alpha-molybdenum diboride was studied in PBEsol, where its density equals 7.532 g/cm³, its mean distance to the nearest neighbour equals 1.960 Å, its lattice constant a equals 3.019 Å, its lattice constant c equals 3.284 Å and its mean distance from the Mo site to its 12 nearest neighbours equals 2.395 Å. Experimentally, it has a density of 7780 kg/m³ (AlB2 type) and a = 3, c = 3.1 Å (hexagonal). cubic NiCr2Se4 [Fd-3m, No. 227] (+1.5% uniaxial strain along [001]) was studied in PBE (remark: doubtful), where its density equals 5.795 g/cm³, its mean distance to the nearest neighbour equals 2.387 Å, its shortest distance from Ni to its first shell of neighbours equals 2.335 Å, its longest distance from Ni to its first shell of neighbours equals 2.335 Å and its mean transverse strain equals -0.552 %. cubic MgLaHg2 [Fm-3m, No. 225] (+2% uniaxial strain along [110]) was studied in PBE, where its density equals 9.020 g/cm³, its mean distance to the nearest neighbour equals 3.197 Å, its shortest distance from La to its first shell of neighbours equals 3.223 Å, its longest distance from La to its first shell of neighbours equals 3.241 Å and its mean transverse strain equals -0.635 %. Within PBEsol, GeWO5 [Amm2] is found to have a density of 6.418 g/cm³, a mean distance to the nearest neighbour of 1.862 Å, a lattice constant a of 3.701 Å, a lattice constant b of 3.741 Å, a lattice constant c of 12.58 Å and a mean distance from the Ge site to its 5 nearest neighbours of 1.892 Å. hexagonal TaSiC2 [P63mc, No. 186] was studied in PBE, where its density equals 7.742 g/cm³, its mean distance to the nearest neighbour equals 1.973 Å, its lattice constant a equals 3.229 Å and its mean distance from the Ta site to its 4 nearest neighbours equals 2.089 Å. hexagonal Mn2SbCd [P-6m2, No. 187] was studied in PBE, where its density equals 6.789 g/cm³, its mean distance to the nearest neighbour equals 2.757 Å, its lattice constant a equals 4.081 Å and its mean distance from the Cd site to its 6 nearest neighbours equals 2.801 Å. Within PBEsol, cubic perovskite barium ruthenate [Pm-3m, No. 221] is found to have a density of 7.559 g/cm³, a mean distance to the nearest neighbour of 2.153 Å, a lattice constant a of 3.977 Å and a mean distance from the Ba site to its 12 nearest neighbours of 2.812 Å. Experimentally, BaRuO3 (Pm-3m) has a = 4.006 Å (powder X-ray diffraction). Within LDA, cubic RhFeCoSi [F-43m, No. 216] is found to have a density of 8.918 g/cm³, a mean distance to the nearest neighbour of 2.459 Å, a lattice constant a of 5.678 Å and a mean distance from the Rh site to its 8 nearest neighbours of 2.459 Å. Within PBE, trigonal ordered Zr0.5Ti0.5N [P-3m1, No. 164] is found to have a density of 6.162 g/cm³, a mean distance to the nearest neighbour of 2.210 Å, a lattice constant a of 3.082 Å, a lattice constant c of 5.474 Å and a mean distance from the Ti site to its 6 nearest neighbours of 2.173 Å. Within PBE, rhombohedral PtAl7 [R-3m, No. 166] is found to have a density of 4.901 g/cm³, a mean distance to the nearest neighbour of 2.745 Å, a lattice constant a of 2.924 Å, a lattice constant c of 52.72 Å and a mean distance from the Pt site to its 12 nearest neighbours of 2.775 Å. Within PBE, monoclinic ordered Hf0.25Zr0.5Ti0.25N [P2/m, No. 10] is found to have a density of 8.442 g/cm³ and a mean distance to the nearest neighbour of 2.229 Å. trigonal ScGe2SbS5 [P3m1, No. 156] was studied in rev-vdW-DF2, where its density equals 4.080 g/cm³, its mean distance to the nearest neighbour equals 2.629 Å, its lattice constant a equals 3.808 Å, its lattice constant c equals 15.30 Å and its mean distance from the S site to its first shell of neighbours equals 2.705 Å. tetragonal ordered Hf0.5Ti0.5O2 [P4/nbm, No. 125] (started as Pban) was studied in PBEsol, where its density equals 7.806 g/cm³, its mean distance to the nearest neighbour equals 1.915 Å, its lattice constant a equals 5.042 Å, its lattice constant c equals 4.858 Å and its shortest distance from Ti to another atom equals 1.862 Å. Experimentally, Hf0.5Ti0.5O2 (Pbcn) has a density of 7.21 g/cm³. tetragonal Ba2CeCrS6 [P4/mmm, No. 123] was studied in PBEsol, where its density equals 4.393 g/cm³, its mean distance to the nearest neighbour equals 2.602 Å, its lattice constant a equals 5.062 Å, its lattice constant c equals 9.723 Å and its mean distance from the Cr site to its 6 nearest neighbours equals 2.431 Å. Within PBE, orthorhombic CrW [Cmmm, No. 65] is found to have a density of 13.90 g/cm³, a mean distance to the nearest neighbour of 2.605 Å, a lattice constant a of 3.060 Å, a lattice constant b of 4.368 Å, a lattice constant c of 4.215 Å and a mean distance from the Cr site to its 8 nearest neighbours of 2.636 Å. Within PBEsol, tetragonal B2SbN [P-4m2, No. 115] is found to have a density of 5.534 g/cm³, a mean distance to the nearest neighbour of 1.862 Å, a lattice constant a of 2.711 Å, a lattice constant c of 6.425 Å and a mean distance from the N site to its 4 nearest neighbours of 1.579 Å.